DFT (r2SCAN) gives Ta$_2$Co$_7$ (space group C2/m, #12) (remark: doubtful) a mean nearest-neighbour distance of 2.340 Å, a cell parameter a of 4.435 Å, a b-axis lattice constant of 8.247 Å, a lattice constant c of 6.347 Å, a lattice parameter β (conventional cell) of 110.4 degrees and a mean distance d$_{avg}$ of the 16 nearest atoms from the Ta site of 2.809 Å.
rMS-RPBEl predicts that MnRhAs (space group P-62m) (spins up-up-down) has a DOS near E$_F$ (about ±0.2 eV) of 0.718 states/eV per atom, a spin polarisation of the electronic states near the Fermi level of -8.88 %, a largest local spin magnetic moment μ$_{spin}$ of 3.833 μ_B and a ΔE vs. the calculation with initially parallel spins of 125.7 meV per Mn atom. In experiments on MnRhAs (hexagonal Fe2P-type, P-62m), the ordered moment is 3.55 μB (for Mn, 6 K, neutron diffraction).
DFT (PBEsol) predicts that CoPt (space group Amm2) has a volume per atom of 13 A^3/atom. Measurements on CoPt (P4/mmm) find a volume of 13.34 Å³/atom (diffraction).
HSE12s gives GeBr$_4$ (space group C2/c, #15) (pressure: 8 GPa) a calculated direct band gap of 4.037 eV.
DFT (r2SCAN) gives NiCu$_3$Al$_3$ (space group R3m, #160) a volume per atom of 13 A^3/atom.
DFT (r2SCAN) gives YLu$_2$Au$_3$ (space group P4/mmm, #123) a volume per atom of 22 A^3/atom.
DFT (r2SCAN) gives LaRuMnSi2 (space group C2) a DOS near E$_F$ (about ±0.4 eV) of 0.568 states/eV per atom, a spin polarisation of the electronic states near the Fermi level of -13.00 %, a largest local spin magnetic moment μ$_{spin}$ of 3.507 μ_B and an energy relative to the ordered I$\bar{4}$m2 structure of 34.30 meV per atom.
r2SCAN-L gives NbPtAg$_3$Pd (space group C2/m, #12) a DOS near E$_F$ (about ±0.4 eV) of 0.683 states/eV per atom.
OFR2 gives PtAg$_3$ (space group I4/mmm, #139) a DOS near E$_F$ (about ±0.2 eV) of 0.289 states/eV per atom and a ⟨v$_F$⟩ of 9.318 10⁵ m/s.
rev-vdW-DF2 predicts that HgSnS (space group Cmcm, #63) (pressure: 2 GPa) has a volume per atom of 25 A^3/atom.
DFT (r2SCAN) gives Ge4SSe2Te (space group I-42m) a D$_{calc}$ of 4.535 g/cm3, a mean nearest-neighbour distance of 2.617 Å, a cell parameter a of 5.465 Å, a lattice constant c of 14.91 Å and a mean distance d$_{avg}$ of the 4 nearest atoms from the Ge site of 2.693 Å.
DFT (PBEsol) predicts that WPd$_6$Ga (space group P4/mmm, #123) has a DOS near E$_F$ (about ±0.2 eV) of 0.695 states/eV per atom.
DFT (PBEsol) gives TiNiSn (space group F$\bar{4}$3m, #216) (in the unit cell of ZrNiSn) a bulk modulus of 85 GPa. Experiment gives unstrained TiNiSn (F-43m) a bulk modulus of 124.9 GPa.
hybrid DFT (HSE06) predicts that Cu$_2$CdHfSe$_4$ (space group I$\bar{4}$2m, #121) (+0.5% [001] uniaxial strain) has an average transverse strain of -0.196 %.
DFT (PBEsol) predicts that RbCoO$_6$Br (space group P312, #149) has a heat of formation of -0.6 eV per atom.
r2SCAN+rVV10 predicts that SrGe$_2$P$_2$ (space group R$\bar{3}$m, #166) (-1.5% [0001] uniaxial strain) has a calculated band gap E$_g$ of 0.0 eV.